Calculated properties

crystal & space group & case & method & remark & result & measured \\
\hline
H$_{4}$AsF & P6$_{3}$mc & O$_{\mathrm{F}}$ defect, 1 in 6 & PBE0@PBE & doubtful & calculated width of the largest electronic gap close to E$_{F}$ 3.566 eV & - \\
gallium(II) selenide & P$\bar{6}$m2 & - & LDA & - & calculated width of the largest electronic gap close to E$_{F}$ 0.561 eV; calculated electronic gap between occupied and empty levels 0.561 eV & band gap 1.97 eV (ε, single crystal, 300 K, indirect, extrapolated to zero pressure from high-pressure data, optical absorption) \\
ordered Si$_{0.5}$Ge$_{0.5}$C & P$\bar{4}$m2 & - & PBEsol & - & calculated width of the largest electronic gap close to E$_{F}$ 1.342 eV; calculated electronic gap between occupied and empty levels 1.342 eV & - \\
W3MoS3Se5 & P3m1 & - & GFN1-xTB (tight binding) & - & calculated width of the largest electronic gap close to E$_{F}$ 0.910 eV; calculated electronic gap between occupied and empty levels 0.910 eV & - \\
layered lithium cobaltate & - & - & r2SCAN & - & calculated width of the largest electronic gap close to E$_{F}$ 1.901 eV; calculated electronic gap between occupied and empty levels 1.901 eV & - \\
ordered In$_{0.75}$Ga$_{0.25}$Se$_{0.5}$S$_{0.5}$ & P3m1 & Zn$_{\mathrm{In}}$ defect (site 1 of 3), under -3% of biaxial strain in the (0001) plane, 1 in 12 & PBE+D3(BJ) & doubtful: the moment doesn't fit the electron count, so bands are partly filled on this k-mesh & calculated width of the largest electronic gap close to E$_{F}$ 1.008 eV; calculated electronic gap between occupied and empty levels 0.000 eV & - \\
SbPO$_{5}$ & C2/c & - & HSE06 & - & calculated width of the largest electronic gap close to E$_{F}$ 4.871 eV; calculated electronic gap between occupied and empty levels 4.871 eV & - \\
Ge2SSe & P21/m & Sb substituting for Ge (next to 2 S and 1 Se), 1 in 16 & rVV10 & - & calculated width of the largest electronic gap close to E$_{F}$ 0.908 eV; calculated electronic gap between occupied and empty levels 0.000 eV & undoped Ge2SSe (alloy, Pnma): band gap 1.28 eV (optical absorption) \\
ordered Sc$_{0.5}$In$_{0.5}$N & P$\bar{1}$ & neutral Vac$_{\mathrm{Sc}}$ defect (site 2 of 2), 24-atom cell & r2SCAN & doubtful: the moment doesn't fit the electron count, so bands are partly filled on this k-mesh & calculated width of the largest electronic gap close to E$_{F}$ 1.482 eV; calculated electronic gap between occupied and empty levels 0.000 eV & - \\
ordered Sn$_{0.5}$Ge$_{0.5}$O$_{2}$ & I$\bar{4}$m2 & In$_{\mathrm{Sn}}$ defect, 1 in 5 & LDA & - & calculated width of the largest electronic gap close to E$_{F}$ 1.446 eV; calculated electronic gap between occupied and empty levels 0.000 eV & - \\
AlBN$_{2}$ & P3m1 & Si$_{\mathrm{Al}}$ defect (site 1 of 2), under -2% of biaxial strain in the (0001) plane (on the ordered crystal's own axes), 1 in 8 & HSE06 & - & calculated width of the largest electronic gap close to E$_{F}$ 4.054 eV; calculated electronic gap between occupied and empty levels 0.000 eV & - \\
ScAlSb$_{2}$ & R3m & - & HSE06 & - & calculated width of the largest electronic gap close to E$_{F}$ 1.573 eV; calculated electronic gap between occupied and empty levels 1.573 eV & - \\
lithium orthothioborate & Pnma & neutral Vac$_{\mathrm{S}}$ defect (site 2 of 2), 28-atom cell & WC & - & calculated width of the largest electronic gap close to E$_{F}$ 1.379 eV; calculated electronic gap between occupied and empty levels 1.379 eV & - \\
bulk Janus 2H-MoSSe & - & under +1.5% of biaxial strain in the (0001) plane & optB88-vdW & - & calculated width of the largest electronic gap close to E$_{F}$ 0.645 eV; calculated electronic gap between occupied and empty levels 0.645 eV & MoSSe (Janus 1H monolayer, P3m1): optical gap 1.75 eV (monolayer, 77 K, photoluminescence) \\
MgHgSe2 & P-4m2 & S substituting for Se, 1 in 16 & HSE06@PBE & - & calculated width of the largest electronic gap close to E$_{F}$ 1.356 eV; calculated electronic gap between occupied and empty levels 1.356 eV & - \\
InGaAlP$_{3}$ & P3m1 & neutral Al$_{\mathrm{i}}$ defect, 24-atom cell & HSE06 & - & calculated width of the largest electronic gap close to E$_{F}$ 1.034 eV; calculated electronic gap between occupied and empty levels 0.000 eV & - \\
ordered W$_{0.25}$Mo$_{0.75}$S$_{2}$ & Pmm2 & neutral Vac$_{\mathrm{S}}$ defect (site 1 of 4), 24-atom cell & PBE0 & - & calculated width of the largest electronic gap close to E$_{F}$ 1.533 eV; calculated electronic gap between occupied and empty levels 1.533 eV & - \\
MnAl2O4 spinel & Fd-3m & neutral Al vacancy, 56-atom cell & PBE & - & calculated width of the largest electronic gap close to E$_{F}$ 2.021 eV; calculated electronic gap between occupied and empty levels 0.000 eV & - \\
CoC$_{2}$N$_{2}$S$_{2}$ & C2/m & - & HSE06 & doubtful & calculated width of the largest electronic gap close to E$_{F}$ 1.358 eV & band gap 3.2 eV (powder, diffuse reflectance) \\
Zr3GeO8 & I-42m & Ta substituting for Zr (4-fold site), 1 in 6 & PBEsol0 & - & calculated width of the largest electronic gap close to E$_{F}$ 4.100 eV; calculated electronic gap between occupied and empty levels 1.864 eV; net spin magnetization integrated over the cell 1 Bohr magnetons; largest local spin magnetic moment μ$_{spin}$ 0.683 Bohr magnetons & - \\
Sn$_{4}$GeSi$_{7}$ & Pm & neutral H$_{\mathrm{i}}$ defect, 24-atom cell & LAK & - & calculated width of the largest electronic gap close to E$_{F}$ 0.496 eV; calculated electronic gap between occupied and empty levels 0.000 eV & - \\
K$_{2}$CdSe$_{2}$O$_{6}$ & R$\bar{3}$m & Sr$_{\mathrm{K}}$ defect, 12.5% Sr & HSE06@PBE & - & calculated width of the largest electronic gap close to E$_{F}$ 2.954 eV; calculated electronic gap between occupied and empty levels 1.277 eV; net spin magnetization integrated over the cell 1 Bohr magnetons; largest local spin magnetic moment μ$_{spin}$ 0.215 Bohr magnetons & undoped K2CdSe2O6 (R-3m): band gap 4.77 eV (powder, UV-vis diffuse reflectance) \\
ScInO$_{3}$ & R32 & neutral Vac$_{\mathrm{In}}$ defect, 40-atom cell & HSEsol & - & calculated width of the largest electronic gap close to E$_{F}$ 2.447 eV; calculated electronic gap between occupied and empty levels 1.259 eV; net spin magnetization integrated over the cell 3 Bohr magnetons; largest local spin magnetic moment μ$_{spin}$ 0.658 Bohr magnetons & - \\
cubic strontium titanium oxide & Pm$\bar{3}$m & - & HSE06 & - & calculated width of the largest electronic gap close to E$_{F}$ 3.264 eV; calculated electronic gap between occupied and empty levels 3.264 eV & band gap 3.2 eV (cubic perovskite) \\
titania & I4/m & - & revPBE & - & calculated width of the largest electronic gap close to E$_{F}$ 1.638 eV; calculated electronic gap between occupied and empty levels 1.638 eV & TiO2 (anatase, I41/amd): band gap 3.2 eV \\
tungstic oxide & Pm$\bar{3}$m & neutral H$_{\mathrm{i}}$ defect, 32-atom cell & PBE & - & calculated width of the largest electronic gap close to E$_{F}$ 0.252 eV; calculated electronic gap between occupied and empty levels 0.114 eV & undoped WO3 (P21/c): band gap 2.7 eV \\
MoSeTe & P$\bar{3}$m1 & S$_{\mathrm{Se}}$ defect, 1 in 8 & HSE06@PBE & - & calculated width of the largest electronic gap close to E$_{F}$ 0.773 eV; calculated electronic gap between occupied and empty levels 0.773 eV & - \\
ordered Cd$_{0.5}$Zn$_{1.5}$SnO$_{4}$ & Imm2 & - & HSE06@PBE & - & calculated width of the largest electronic gap close to E$_{F}$ 2.561 eV; calculated electronic gap between occupied and empty levels 2.561 eV & - \\
B$_{2}$NP & R3m & neutral Vac$_{\mathrm{B}}$ defect (next to 1 N), 28-atom cell & AM05 & - & calculated width of the largest electronic gap close to E$_{F}$ 0.590 eV; calculated electronic gap between occupied and empty levels 0.000 eV & - \\
Ga$_{2}$InN$_{3}$ & P3m1 & Ge$_{\mathrm{In}}$ defect, 1 in 4 & PBE & - & calculated width of the largest electronic gap close to E$_{F}$ 0.838 eV; calculated electronic gap between occupied and empty levels 0.000 eV & - \\
Ge$_{2}$SiN$_{4}$ & Pm & O$_{\mathrm{N}}$ defect (site 1 of 8), 1 in 16 & PBE+D3(BJ) & - & calculated width of the largest electronic gap close to E$_{F}$ 1.986 eV; calculated electronic gap between occupied and empty levels 0.000 eV & - \\
KTaO3 & Pm-3m & Nb substituting for Ta, 1 in 8 & PBEsol & - & calculated width of the largest electronic gap close to E$_{F}$ 1.957 eV; calculated electronic gap between occupied and empty levels 1.957 eV & KTaO3 (Pm-3m): band gap 3.5 eV (n-type) \\